Calculated properties

At the HSE06 hybrid DFT level, tetragonal BiOCl (on the r2SCAN+rVV10 structure) shows a calculated Eg (direct) of 4.12 eV. Measurements on it find a smallest direct gap of 3.5 eV (298 K, optical absorption). According to CAM-B3LYP, GaTb4SbS9 (space group Aea2) (on the r2SCAN structure) (remark: 4f levels left out) has a calculated Eg (direct) of 5.95 eV. When it is measured, the band gap is 2.44 eV (orthorhombic). According to HSE06+D3, InVO4 (space group Cmcm) has a calculated Eg (direct) of 4.85 eV. At the an optimally tuned hybrid with spin-orbit coupling level, Hg3Cs2I8 (space group Cm) (on the r2SCAN+rVV10 structure) shows a calculated Eg (direct) of 3.47 eV. According to PBE+D3, zero-dimensional perovskite PbCs4Br6 (space group R-3c) has a calculated Eg (direct) of 3.87 eV. When it is measured, the optical gap is 3.9 eV (Pb2+ A-band transition energy). According to HSE06 hybrid DFT, ZnEu2Ge2OS6 (space group P-42_1m) has a calculated Eg (direct) of 2.01 eV. Experiment gives ZnEu2Ge2OS6 (P-421m) a band gap of 2.35 eV (powder, diffuse reflectance). According to r²SCAN+U, triclinic CuWO4 (space group P-1) has a calculated Eg (direct) of 2.23 eV. According to HSE06 hybrid DFT, rocksalt CrN (space group Fm-3m) has a calculated Eg (direct) of 1.87 eV. At the B3LYP level, black orthorhombic PbCsI3 shows a calculated Eg (direct) of 2.91 eV. According to r²SCAN+rVV10, santarosaite (CuB2O4) has a calculated Eg (direct) of 1.45 eV. Experimentally, it has an optical gap of 3.8 eV (onset of charge-transfer absorption; weaker crystal-field absorption at 1.35-2.5 eV). At the optB88-vdW level, CdCl2 (space group R-3m) shows a calculated Eg (direct) of 3.46 eV. In experiments on it, the band gap is 6.4 eV (single crystal, near-normal-incidence reflectance). At the B3LYP level, jeppeite (Ti6K2O13) (space group C2/m) shows a calculated Eg (direct) of 4.78 eV. Experimentally, it has a band gap of 3.5 eV (powder). At the r²SCANh level, Tl2SnS3 (space group C2/m) shows a calculated Eg (direct) of 1.73 eV. When it is measured, the band gap is 1.44 eV (monoclinic). At the PBE0 level, K2AgIn3Se6 (space group C2/c) (on the r2SCAN+rVV10 structure) shows a calculated Eg (direct) of 2.76 eV. According to B3LYP, Ce2O3 (space group P-3m1) has a calculated Eg (direct) of 3.34 eV. In the lab, it shows a band gap of 2.4 eV (optical measurement). According to r²SCANh, zinc-blende GaAs (space group F-43m) (on the r2SCAN structure) has a calculated Eg (direct) of 1.44 eV. In experiments on it, the band gap is 1.42 eV (zincblende, 298 K). At the HSE06 hybrid DFT level, orthorhombic BaBr2 shows a calculated Eg (direct) of 5.53 eV. At the DFT (PBEsol) level, ZnCs2Ge3S8 (space group P2_1/c) (remark: it relaxed far from the starting structure) shows a calculated Eg (direct) of 2.06 eV. According to BEEF-vdW, ReCl3 (space group R-3m) has a calculated Eg (direct) of 1.02 eV. At the DD-RSH-CAM with spin-orbit coupling level, BeTe (space group F-43m) (on the r2SCAN structure) shows a calculated Eg (direct) of 4.40 eV. In experiments on BeTe (F-43m), the smallest direct gap is 4.1 eV (298 K). According to CAM-B3LYP, Li2In2GeSe6 (space group Cc) (on the r2SCAN+rVV10 structure) has a calculated Eg (direct) of 4.77 eV. In the lab, it shows a band gap of 2.3 eV. According to HLE17, CsTa3O12Se2 (space group P-3m1) (on the r2SCAN structure) has a calculated Eg (direct) of 2.80 eV. At the r²SCAN0 level, NbInSr2O6 (space group P2_1/c) shows a calculated Eg (direct) of 6.67 eV. According to DFT (PBE), Ba2B10O17 (space group P-1) (remark: it relaxed far from the starting structure) has a calculated Eg (direct) of 5.72 eV.